Calculated properties

When AgMnInTe3 [P1] (+3% biaxial strain in the (100) plane, other dimensions held) is calculated with r2SCANh, the theoretical VBM–CBM gap is 1.2 eV.
We ran DFT-HSE06 on Cu2ScTe4Y [P2/m, #10] and found that its theoretical VBM–CBM gap is 0.9 eV.
We ran r2SCAN+D3(BJ)-ATM on HfTiO4 (hafnium titanate) [C2/m, #12] and found that its theoretical VBM–CBM gap is 3.2 eV. In the lab, HfTiO4 (orthorhombic, Pbcn) shows an optical gap of 3.42 eV (film, annealed, indirect allowed transition, XPS Hf:Ti 0.38:0.62, optical absorption).
We ran r2SCAN+SOC on CdO6PtSn2 [Cmmm, #65] and found that its theoretical VBM–CBM gap is 0.0 eV.
We ran HSE06+D3(BJ) on TiMo3S4Te4 [P3m1] (+1% uniaxial strain along [11-20], other dimensions held) and found that its theoretical VBM–CBM gap is 0.0 eV.
We ran MS1 on BRu3Ti [Pm-3m, #221] and found that its theoretical VBM–CBM gap is 0.0 eV.
When 1T-hafnium(IV) sulfide (+3% shear deformation between [1-100] and [11-20]) is calculated with LDA (VWN), the theoretical VBM–CBM gap is 0.8 eV. Experiment gives unstrained HfS2 (P-3m1) a band gap of 2.02 eV (300 K, transmittance and thermoreflectance).
When AlBi3In2 [Cm, #8] is calculated with DFT-HSE06, the theoretical VBM–CBM gap is 0.0 eV.
When As2B3Sb [Imm2, #44] (+1.2% equibiaxial strain in (010)) is calculated with TASK, the theoretical VBM–CBM gap is 1.3 eV.
We ran DFT-HSE06 on CdGeNa2Se4 [I-4, #82] and found that its theoretical VBM–CBM gap is 2.5 eV.
When Sr2Ru2NiIrAs4 [C222] (-3.6% biaxial strain in the (010) plane, other dimensions held) is calculated with r2SCAN+SOC, the theoretical VBM–CBM gap is 0.0 eV.
When C15 Co2Ti [Fd-3m, #227] (+3.6% shear deformation between [001] and [110]) is calculated with DFT-r2SCAN, the theoretical VBM–CBM gap is 0.0 eV.
When HfO8Zr3 [I-42m, #121] is calculated with DFT-HSE06, the theoretical VBM–CBM gap is 5.8 eV.
When PdNiCuSn [I-4m2] is calculated with DFT-HSE06, the theoretical VBM–CBM gap is 0.0 eV.
We ran DFT (LDA) on BaAgBi [P-6m2] (on the lattice of BaAgSb) and found that its theoretical VBM–CBM gap is 0.0 eV.
We ran HSE12s on Ga2N7Sc2Y3 [I4/mmm, #139] (lattice fixed to that of Y3Sc2In2N7) and found that its theoretical VBM–CBM gap is 1.4 eV.
We ran DFT-HSE06 on BiTaO4 (bismuth orthotantalate) [P-1, #2] and found that its theoretical VBM–CBM gap is 4.3 eV. Experiment gives it a band gap of 2.77 eV (powder, UV-visible diffuse reflectance).
We ran DFT-PBEsol on Ga3MoNbTi3 [P4mm, #99] and found that its theoretical VBM–CBM gap is 0.0 eV.
We ran HSE03 on Cd5PbSe6 [C2/m, #12] and found that its theoretical VBM–CBM gap is 0.5 eV.
We ran WC on AlLi2O4Y [I-42m, #121] (lattice fixed to that of Li2LaAlO4) and found that its theoretical VBM–CBM gap is 4.4 eV.
When AlCNbZr [P63mc, #186] is calculated with DFT-r2SCAN, the theoretical VBM–CBM gap is 0.0 eV.
When Bi2Cd2KNa [P4mm, #99] is calculated with HISS+SOC, the theoretical VBM–CBM gap is 0.0 eV.
We ran DFT-r2SCAN on cubic antiperovskite Ca3OSn (under uniaxial strain of -1.5% in the [111] direction) (remark: doubtful: the gap is so narrow that the bands may be crossed or inverted) and found that its theoretical VBM–CBM gap is 0.1 eV.
When SiC (carborundum) [Imm2, #44] is calculated with GW (G0W0@r2SCAN), the theoretical VBM–CBM gap is 1.3 eV. When SiC (2H, P63mc) is measured, the band gap is 3.2 eV.
We ran DFT-PBEsol on As4In4SZn [R3m, #160] (lattice fixed to that of ZnIn4P4S) and found that its theoretical VBM–CBM gap is 0.0 eV.
When AgCuSe4SiZn [I-4, #82] is calculated with SCAN0, the theoretical VBM–CBM gap is 2.4 eV.
We ran LDA (VWN) on Ga2GeMgN4 [I-42m, #121] (under uniaxial strain of -0.5% in the [001] direction) and found that its theoretical VBM–CBM gap is 2.2 eV.
We ran DFT-r2SCAN on CaSi2Zn [R-3m, #166] (lattice fixed to that of CaZnGa2) and found that its theoretical VBM–CBM gap is 0.0 eV.
When AlHfTaO6 [P42nm] (on the lattice of ScHfTaO6) is calculated with DD-r2SCANH, the theoretical VBM–CBM gap is 5.2 eV.
We ran MS-PBEl on Cd6ZnS2Se5 [R3m] and found that its theoretical VBM–CBM gap is 1.0 eV.
We ran HISS+SOC on Cu2ThSb2 [P-3m1] and found that its theoretical VBM–CBM gap is 0.0 eV.
When HgAlTlSnBr4 [Cm] is calculated with WC, the theoretical VBM–CBM gap is 0.6 eV.